We ran DFT (LDA) on SnHg2Zn2S5 (C2221) and found that its computed E_g^dir is 0.889 eV.

We ran MVS on Fr2AsOF5 (I4mm) (remark: doubtful) and found that its hole eff. mass (directional harmonic avg.) is 3.400 m_0.

We ran DFT (r2SCAN) on YPt5As (P4/mmm) and found that its K_0 is 192 GPa.

When Ti3GaN (Cmcm) is calculated with DFT (r2SCAN), the heat of formation is -1.19 eV atom⁻¹.

We ran MN12-SX on C2N2Se2 (P212121) and found that its computed band gap is 3.42 eV.

We ran optPBE-vdW on MnCo4Al5 (P4/mmm) and found that its electronic DOS in a window of about ±0.2 eV centered on the Fermi energy is 0.452 states/eV per atom, its spin polarization near the Fermi level is -20.46 % and its maximum local spin moment is 1.880 μ_B.

We ran DFT (LDA) on Ta5Nb (P-3m1) (remark: doubtful) and found that its electronic DOS in a window of about ±0.2 eV centered on the Fermi energy is 1.314 states/eV per atom.

When MgCd3S2Se2 (R3m) is calculated with PET-MAD-S 1.6 (machine-learned potential), the heat of formation is -0.91 eV atom⁻¹.

When OsF6 (osmium(VI) fluoride) (R-3) is calculated with rVV10, the mean atomic volume is 13.7 A^3/atom. Experiment gives OsF6 (Pnma) a volume of 14.16 Å³/atom (diffraction).

We ran HSE06+D3 on C4H5N3O5 (P-1) (-0.75% biaxial strain in the (001) plane) and found that its mean atomic volume is 9.6 A^3/atom. In experiments on unstrained C4H5N3O5 (P-1), the volume is 9.84 Å³/atom (170 K, diffraction).

We ran DFT (PBEsol) on SrTlO6I (P312) and found that its mean atomic volume is 15.3 A^3/atom.

When Al2SnS4 (Cmcm) is calculated with DFT (PBEsol), the mean atomic volume is 18.4 A^3/atom.

We ran DFT (r2SCAN) on AgSb2PSe2 (I-4m2) (with the lattice vectors of AgIn2PSe2) and found that its average nearest-neighbor distance ⟨d_NN⟩ is 2.573 Å and its mean distance between the antimony site and the 4 closest atoms is 2.661 Å.

We ran PBEsol+D3(BJ) on Cu2GeS3 (copper germanium sulphide) (Imm2) and found that its electronic DOS in a window of about ±0.2 eV centered on the Fermi energy is 0.093 states/eV per atom.

When LaRhGa (P-62m) is calculated with BEEF-vdW, the electronic DOS in a window of about ±0.2 eV centered on the Fermi energy is 0.828 states/eV per atom.

We ran HSE06+D3(BJ) on C7H5BrS2 (P21) (remark: doubtful) and found that its conduction-band effective mass is 3.31 m_0.